Calculated properties

compound & space group & functional & result & measured \\
\hline
LiAl5As4Te2 & Pmc21 & r2SCAN+rVV10 & computed least direct gap 1.53 eV & - \\
strontium lanthanum indium sulfide (SrLaInS4) & #62 & HSE06 & computed least direct gap 2.71 eV; computed band gap with spin-orbit coupling 2.68 eV & - \\
tin iridium bromide (SnIrBr5) & #4 & HSE06 & computed least direct gap 2.96 eV & - \\
Zr3HfLiNaN6 & #151 & PBEsol & computed least direct gap 0.92 eV & - \\
copper gallium oxide (CuGaO2) & #33 & HSE06 & computed least direct gap 1.27 eV; computed band gap with spin-orbit coupling 1.18 eV; density 5.71 g/cm³; energy above competing phases 130 meV/atom & band gap 1.47 eV (powder, diffuse reflectance absorption edge); CuGaO2 (R-3m): density 6.034 g/cm³ (X-ray) \\
LiBO2 & #152 & HSE06 & computed least direct gap 9.79 eV & LiBO2 (P21/c): optical gap 7.56 eV (vacuum-UV transmission cutoff) \\
cadmium indium tin sulfide (CdIn32Sn8S31) & #1 & HSEsol & computed least direct gap 1.20 eV; computed band gap with spin-orbit coupling 1.20 eV; density 5.03 g/cm³; energy above competing phases 20 meV/atom & - \\
ruthenium osmium silicide (RuOsSi4) & #8 & HSE06 & computed least direct gap 0.93 eV; computed band gap with spin-orbit coupling 0.15 eV & - \\